First-principles data

BN, (110) film, ~9 Å thick, outermost B replaced by Al by HSE06@PBE → calculated band gap 1.39 eV
monoclinic Bi3SbTe6 (space group Cm) by HSE06 hybrid DFT → calculated band gap 0.44 eV
PbBrI (space group P3m1), sheet, 2 layers by HSE06@PBE → calculated band gap 3.24 eV
FeSi-type RuSi, (001) facet, 7.0 Å thick film by RPBE → calculated band gap 0.00 eV [experiment: bulk RuSi (P213): band gap = 0.26 eV (electrical transport)]
trigonal Cs2TiF6 (cesium titanium fluoride) (space group P-3m1) by DFT-LDA → calculated band gap 5.11 eV
ZnSe (zinc selenide), (110) facet, 6.1 Å thick film by HSE06@PBE → calculated band gap 2.87 eV [experiment: bulk ZnSe (F-43m): band gap = 2.58 eV (298 K)]
monoclinic Ge2SiN4 (space group P21/m), (010) facet, 4.5 Å thick film by DFT-LDA → calculated band gap 0.55 eV
orthorhombic AuAg9InBi intermetallic (space group Amm2) by r2SCAN meta-GGA → calculated band gap 0.00 eV
K2MgZnF6 (space group Fm-3m) by DFT (PBE) → calculated band gap 5.48 eV
hexagonal BaAu5 intermetallic (space group P6/mmm) by DFT (PBEsol) → calculated band gap 0.00 eV [experiment: band gap = 0 eV (a metal, no gap)]
hexagonal Cs5AgS3 (cesium silver sulfide) (space group P-62m) by HSE06+D3(BJ) → calculated band gap 1.76 eV
alpha-quartz SiO2 (space group P3221) by GW (G₀W₀@PBE) → calculated band gap 8.83 eV [experiment: band gap = 8.9 eV (α-quartz)]
Ni3Fe (space group I4/mmm), (100) surface, 7.0 Å film by r2SCAN meta-GGA → calculated band gap 0.00 eV
monoclinic Cd3HgZnTe5 (cadmium mercury zinc telluride) (space group Cm), (010) facet, 6.8 Å thick film by DFT (PBE) → calculated band gap 1.47 eV
AlBN2 (space group Cm) by HSE06@PBE → calculated band gap 3.63 eV
luzonite-type InGa3P4 by HSE06@PBE → calculated band gap 2.07 eV